DFT results

NaYS2 (R-3m), neutral Y vacancy, 28-atom cell by mBJ -> calculated largest gap near EF 2.331 eV, calculated gap between the highest occupied and lowest unoccupied levels 0.256 eV; vs measured: NaYS2 (R-3m): band gap = 4.01 eV (doped, band edge in photoluminescence excitation)
TiSi (Cmmm, no. 65), (010)-oriented surface, thickness t = 10.3 Å by PBEsol -> specific surface energy 1.39 J/m²
O1-NiO₂ (P-3m1, no. 164), neutral missing nickel atom (v(Ni)), 27 atoms/cell by r2SCAN+rVV10 -> total spin moment per cell 4 μB, max. atomic spin moment ms 0.556 μB
SnSiS2Te2 (Pm), sheet, 3 layers by PBE+D3(BJ) -> cleaving energy 0.41 J/m²
ordered Ta₂Se₀.₅S₀.₅, chlorine replacing sulfur (Cl(S)) in a sheet, 1 out of 4 by PBE -> substitution energy 0.68 eV
diamond cubic Si (Fd-3m), (001) surface, 8.2 Å film, hydrogen-capped by r2SCAN+rVV10 -> VBM depth below vacuum 5.31 eV
Bi₃SbSeTe₅ (Cm, no. 8) by LDA -> minimum atomic pair distance r_min 2.865 Å
WMoS₂Te₂, 2D slab, biaxially strained in-plane by +2.4% by PBEsol -> calculated largest gap near EF 1.159 eV, calculated gap between the highest occupied and lowest unoccupied levels 1.159 eV
baddeleyite-type HfO₂, (010)-oriented surface, thickness t = 5.2 Å by HSE06@PBE -> calculated bandgap 3.43 eV; vs measured: bulk HfO2 (monoclinic, P21/c): band gap = 5.7 eV
Hf₃ZrNb₄N₈ (P-6m2, no. 187), neutral zirconium antisite on the hafnium site (Zr(Hf)), 32-atom supercell, elemental reference states by r2SCAN+SOC (remark: doubtful: it includes the strain energy of another functional's geometry) -> defect formation enthalpy ΔHf -0.11 eV
Zr₂TaC₃ (P-3m1, no. 164) by PBEsol -> density of states N(E) averaged over approximately EF ± 0.4 eV 0.250 states/eV per atom
hcp Cd (P6₃/mmc, no. 194), (0001)-oriented surface, thickness t = 15.9 Å by PW91 -> density of states N(E) averaged over approximately EF ± 0.2 eV 0.234 states/eV per atom
YBiSSe₂ (R3m, no. 160), 2D slab, 2-layer by HSE06@PBE (remark: doubtful) -> VBM depth below vacuum 5.13 eV
Ta₆CN₂ (P-31m, no. 162) by r2SCAN -> density of states N(E) averaged over approximately EF ± 0.4 eV 0.304 states/eV per atom
TiSi2-type TiGe₂, (010)-oriented surface, thickness t = 8.5 Å by LDA -> calculated bandgap 0.00 eV; vs measured: bulk TiGe2 (Fddd): band gap = 0 eV (metallic, no gap)
Sc3AlInN5 (Imm2) by PET-OMat-S (machine-learned potential) -> ω_max(Γ) of the simulation cell 655.1 cm-1, ΔE_mix vs. Immm Sc₃In₂N₅ and Immm Sc₃Al₂N₅ 10.24 meV atom⁻¹
trigonal Li₂ZrF₆, neutral missing lithium atom (v(Li)), 27 atoms/cell by TPSS -> total spin moment per cell 1 μB, max. atomic spin moment ms 0.083 μB
Al₄P₂AsSb (Cm, no. 8), (010)-oriented surface, thickness t = 8.1 Å by PBE+D3(BJ) -> calculated min. direct gap 1.301 eV
In (P6₃/mmc, no. 194), (0001)-oriented surface, thickness t = 13.6 Å by rSCAN (remark: doubtful) -> density of states N(E) averaged over approximately EF ± 0.2 eV 0.506 states/eV per atom
kyanite (Al₂SiO₅) (P-1, no. 2), zinc replacing aluminum (Zn(Al)) (site 2 of 4), 1 out of 8 by PBE -> calculated largest gap near EF 4.925 eV, calculated gap between the highest occupied and lowest unoccupied levels 0.000 eV; vs measured: undoped Al2SiO5 (kyanite, P-1): band gap = 9.4 eV (300 K, normal-incidence specular reflectance)
GaAlNP (P3m1, no. 156), neutral missing aluminum atom (v(Al)) (next to 3 N), 36-atom supercell, elemental reference states by PBE -> defect formation enthalpy ΔHf 3.19 eV
TaTe₄ (P4/mcc, no. 124), (110)-oriented surface, thickness t = 9.2 Å by LDA -> calculated bandgap 0.00 eV; vs measured: bulk TaTe4 (P4/mcc): band gap = 0 eV (metallic, no gap)
NaLiAg₈Cl₁₀ (P-1, no. 2) by PBE -> V/N 21.7 Å³/atom
LiAgTa₂O₆ (R3, no. 146), tin replacing tantalum (Sn(Ta)) (site 1 of 2), 1 out of 8 by PBEsol (remark: doubtful) -> total spin moment per cell 1 μB